Calculated properties

Zr$_{7}$Sn$_{16}$TcO$_{47}$F (010) (Cm)
functional: DFT-r2SCAN
surface energy per unit area: 1.8 J m⁻²

ZrTiGeSi$_{3}$ (Pmma)
functional: DFT-r2SCAN
bulk modulus K: 129 GPa

Ra$_{3}$AcHf$_{2}$Zr$_{2}$O$_{12}$ (Pn$\bar{3}$m)
functional: DFT-r2SCAN
heat of formation: -3.5 eV/atom

TlInBr3 (P21/c)
functional: DFT-HSE06
calculated VBM–CBM gap: 3.6 eV

BaCu2SnS4 (I222)
functional: an optimally tuned hybrid with spin-orbit coupling
calculated VBM–CBM gap: 2.4 eV
experiment: BaCu2SnS4 (trigonal, P31): band gap = 1.88 eV

NaLi$_{10}$Ca$_{4}$NbSi$_{4}$S$_{20}$ (001) (I$\bar{4}$2m)
functional: HSE06, as a correction to r2SCAN+rVV10
remark: from the mean of two faces 1.1 eV apart
HSE06 ionisation potential (IP) for the lowest-energy facet: 6.59 eV
HSE06 electron affinity: 3.95 eV

Pd3Te2 (Cmcm)
functional: DFT-PBEsol
ρ: 9.95 g/cc
E$_{compound}$ − E$_{competing}$ phases: 39 meV/atom
density of states at the Fermi level: 0.55 per eV per atom
experiment: density = 9.87 g/cm³ (Rh3Te2 type, X-ray density, X-ray diffraction)

Zr$_{32}$BC$_{24}$N$_{7}$ (001) (Pmmm)
functional: the study of adsorption in HSE06 (starting from r2SCAN's structures)
HSE06 ΔE$_{ads}$(H): -0.73 eV
HSE06 ΔE$_{ads}$(N): -1.13 eV
HSE06 adsorption energy of H relative to that of N: 0.40 eV

TiSn3O8 (Pmm2)
functional: DFT-r2SCAN
total magnetic moment per atom: 0.0 μB/atom

NaNd$_{3}$CuHf(SO$_{4}$)$_{4}$(TeO$_{3}$)$_{4}$ (P1)
functional: r2SCAN+U
heat of formation: -2.1 eV/atom

Sr2YTaO6 (P21/c), (110) surface
functional: DFT-r2SCAN
surface energy per unit area: 1.2 J m⁻²

Cu2O (Pn-3m)
functional: r2SCAN+U+rVV10
G: 4 GPa
Young's modulus: 11 GPa
experiment: shear modulus = 10.35 GPa (Cu2O type, Hill average from single-crystal elastic constants, ultrasonic pulse), Young's modulus = 30.12 GPa